A free-standing 2D crystal of TiPS3 (R-3) (3 monolayers) was studied in DFT (LDA) (remark: doubtful: it includes the strain energy of another functional's geometry), where its cleavage energy equals 0.35 J/m^2.
TlKCl2 (P4/mmm) was studied in DFT (r2SCAN) (remark: doubtful: it includes the strain energy of another functional's geometry), where its energy of mixing ΔE_mix (reference states: KCl and TlCl, both in space group Fm-3m) equals -1.91 meV/atom.
In the lab, ZnS (phase not stated) shows an electron affinity of 3.9 eV (300 K). a hexagonal ZnS(10-10) slab (13.1 Å slab) was studied in DFT (PBE), where its EA equals 3.60 eV.
Within DFT (r2SCAN), silver substituting for magnesium (AgMg) in MgPbSe2 (R-3m) (1 of 7 replaced) is found to have a unit-cell edge length a of 4.106 Å, a c-axis lattice parameter of 20.41 Å, a ⟨d⟩ from the doped site to its 6 NNs of 2.866 Å and a volumetric strain based on volume per atom of -0.228 %.
Within PET-OMAD-S (machine-learned potential), an Al2Ga2InP5(100) slab (Imm2) (3.9 Å slab) is found to have a surface formation energy of 0.74 J/m^2.
Within DFT (PBEsol), a RuTiGe(001) slab (P4/nmm) (6.1 Å slab) is found to have a surface formation energy of 1.06 J/m^2.
ordered Ta0.6Nb0.4C (Immm) was studied in PET-OMat-S (machine-learned potential), where its B_0 equals 305 GPa.
Within DFT (r2SCAN), indium substituting for silicon (InSi) in Zn2SiO4-II (1 of 4 replaced) (remark: doubtful: it includes the strain energy of another functional's geometry) is found to have a substitution energy of 7.13 eV.
A neutral niobium antisite on the molybdenum site (NbMo) in MoNbCN (P3m1) (36-atom host supercell) was studied in DFT (PBE), where its average outward movement of the atoms coordinating the defect site equals 0.016 Å and its maximum displacement of a host atom from its unrelaxed position equals 0.029 Å.
As measured, TiN (Fm-3m) has a work function of 4.7 eV. a rock-salt TiN(110) slab (Fm-3m) (6.0 Å slab) was studied in DFT (PBEsol), where its vacuum work function equals 3.34 eV.
Pt2CoTi3GeSi2 (Amm2) was studied in DFT (PBEsol), where its average volume per atom equals 14.2 Å^3/atom.
Within HSE06@PBE, a neutral In vacancy in InGa2N3 (I-4m2) (30-atom cell) (remark: doubtful) is found to have a computed largest energy gap near the Fermi level of 0.492 eV.
an InBPSb(11-20) slab (P3m1) (7.9 Å slab) was studied in HSE06@PBE, where its computed energy gap equals 1.33 eV.
Magnesium substituting for antimony (MgSb) (site 2 of 3) in BiSb3Se2Te4 (R3m) (16.7% Mg-doped) was studied in PBE+D3(BJ) (remark: doubtful), where its net magnetic moment of the simulation cell (spin only) equals 0.186 μB and its maximum spin magnetic moment on a single atom equals 0.025 μB.
Within DFT (r2SCAN), ThB12 (Fm-3m) is found to have a DOS near E_F (about ±0.4 eV) of 0.123 states/eV per atom.
Within optB88-vdW, SnNbS3Se (Cm) is found to have a DOS near E_F (about ±0.4 eV) of 0.271 states/eV per atom.
Within DFT (r2SCAN), a B20 MnSi(001) slab (P213) (6.7 Å slab) is found to have a DOS near E_F (about ±0.2 eV) of 0.540 states/eV per atom, a spin polarisation in the vicinity of the Fermi level of 0.12 % and a maximum spin magnetic moment on a single atom of 3.058 μB.
In experiments on BN (F-43m), the band gap is 6.0 eV (cubic, uncertainty 0.5 eV, X-ray emission spectra). Within GFN1-xTB (tight binding), cubic BN is found to have a computed largest energy gap near the Fermi level of 9.757 eV and a computed energy of the lowest unoccupied state relative to the highest occupied state of 9.757 eV.
In the lab, AlN (Fm-3m) shows a bulk modulus of 304 GPa (shock compression equation of state). Within PET-OMAD-S+D3(BJ) (machine-learned potential), AlN (Fm-3m) is found to have a B_0 of 266 GPa.
Within PET-OMat-S (machine-learned potential), a neutral H interstitial in MgCu4Sn (F-43m) (24-atom cell, from the pure elements) is found to have a defect formation enthalpy ΔH_f of 0.56 eV.
NbSc2LiO6 (Pm) was studied in DFT (PBEsol), where its average volume per atom equals 13.5 Å^3/atom.
Within PET-OMAD-S (machine-learned potential), a ZnCdSSe(11-20) slab (P3m1) (6.1 Å slab) is found to have a surface formation energy of 0.30 J/m^2.
Ga4SSe3 (Cm) was studied in PBE0@PBE, where its computed energy gap equals 2.55 eV.
Experiment gives bulk RuO2 (P42/mnm) a band gap of 0 eV (a metal, no gap). Within DFT (r2SCAN), the (001) surface of RuO2 (P42/mnm) (10.8 Å film) is found to have a computed energy gap of 0.00 eV.
A neutral vacant oxygen site (VO) (site 4 of 4) in Sn3HfO8 (P2/m) (vs. pure elements, 24 atoms/cell) was studied in MACE-MPA-0 (machine-learned potential), where its defect formation enthalpy ΔH_f equals 4.50 eV.
Within RPBE, Al substituting for Si (site 2 of 2) in GeSi5N8 (I-4) (1 in 10) is found to have a net magnetic moment of the simulation cell (spin only) of 1 μB and a maximum spin magnetic moment on a single atom of 0.034 μB.
In experiments on BeLiAs (P4/nmm), a = 3.749, c = 6.219 Å (ZrSiS type, single crystal, X-ray diffraction). Within DFT (PBEsol), BeLiAs (P4/nmm) is found to have a unit-cell edge length a of 3.728 Å and a c-axis lattice parameter of 6.181 Å.
AlCo3Fe2 (P4/mmm) was studied in DFT (r2SCAN), where its DOS near E_F (about ±0.4 eV) equals 0.260 states/eV per atom, its spin polarisation in the vicinity of the Fermi level equals 16.11 % and its maximum spin magnetic moment on a single atom equals 3.003 μB.
Within MACE-MPA-0+D3(BJ) (machine-learned potential), a LaSO(110) slab (Cmce) (8.0 Å slab) is found to have a surface formation energy of 1.21 J/m^2.
Within WC, a Mo3TaN4(10-10) slab (P-3m1) (12.3 Å slab) (remark: doubtful: it includes the strain energy of another functional's geometry) is found to have a surface formation energy of 2.45 J/m^2.
Within DFT (PBEsol), Hf2CoNiPt2Si4 (Cm) is found to have an average bond length from Ni to its 4 closest atoms of 2.353 Å and an average bond length from Pt to its 4 closest atoms of 2.342 Å.
Within DFT (PBEsol), the neutral hydrogen interstitial (H_i) in InLiCs2Cl6 (Fm-3m) (30-atom host supercell) is found to have a maximum displacement of a host atom from its unrelaxed position of 0.484 Å.